DFT results

zinc-blende ZnS in F-43m, (110) surface, 7.7 Å film / revPBE+D3 / ionization energy: 6.02 eV; vs expt.: ionisation energy 7.5 eV ((110) face, photoemission)
Al3As2Sb in P3m1, (11-20) surface, 10.3 Å film / SCAN / ionization energy: 5.24 eV
wurtzite BN(11-20) slab, 3.8 Å thick film / r²SCAN / ionization energy: 6.46 eV
zinc-blende MgSe in F-43m, (110) surface, 12.6 Å film / GGA-PBEsol / ionization energy: 6.31 eV